Computed values

crystal	symmetry	case	method	remark	result	experimental value
HfAuGe	I4/mmm	keeping the HfCuGe lattice	GGA-PBEsol	-	mean nearest-neighbour distance 2.556 Å; mean bond length between the Au site and its 12 nearest neighbours 2.752 Å	-
tetragonal zinc fluoride	-	+0.75% shear deformation between [001] and [100]	GGA-PBE	-	strain energy E_s 0.072 meV atom⁻¹; shearing stress 0.239 GPa	-
sodium germanate	Cmc2₁	biaxially strained by +0.75% in the (001) plane	GGA-PBE	-	volume per atom 14.7 Å^3/atom	unstrained Na2GeO3 (Cmc21): volume = 13.78 Å³/atom (diffraction)
Hf₂TiO₆	Immm	-	GGA-PBEsol	doubtful	m_e* 2.53 mₑ	-